formula & symmetry & case & theory & remark & volume [Å³ per atom] & experiment \\
\hline
Na$_2$BaSrB$_2$O$_6$ & Cm & +1% biaxial strain in the (100) plane & HSE06 hybrid DFT & - & 13.2 & - \\
cubic WTl$_{2}$Br$_{6}$ & Fm-3m, No. 225 & (111) plane strained biaxially by -3% & vdW-DF3-opt1 & - & 27.8 & - \\
Pd3Nb2S8 & P-3m1 & - & r2SCAN+rVV10 & - & 23.9 & - \\
Ba$_2$Au$_3$P$_3$ & Immm & - & MACE-MPA-0 (machine-learned potential) & - & 23.3 & - \\
NiPb4 & P3121 & - & DFT (PBEsol) & - & 25.2 & - \\
TaTiAl$_{10}$ & R$\bar{3}$ & - & MACE-MPA-0 (machine-learned potential) & - & 15.8 & - \\
Bi$_4$S$_3$Te$_3$ & Cm & -3% biaxial strain in the (0001) plane & rev-vdW-DF2 & doubtful: it relaxed to a cell whose proportions differ from the given one's by over 8% & 29.3 & - \\
FeAu$_5$ & Cmmm & - & EAM (force field) & not the ground state & 16.0 & - \\
Ti$_7$W$_5$ & Cmmm & -3% biaxial strain in the (001) plane & PET-MAD-S 1.6 (machine-learned potential) & - & 16.1 & - \\
Rh$_7$Cd & Fm$\bar{3}$m & - & N12 & - & 14.3 & - \\
Cu$_3$AsS$_4$ & P$\bar{4}$3m & - & MACE-MPA-0 (machine-learned potential) & - & 18.7 & Cu3AsS4 (Pmn21): volume = 18.46 Å³/atom (diffraction) \\
Nb$_7$Ge & Pm$\bar{3}$ & - & HSE06 hybrid DFT & - & 17.6 & - \\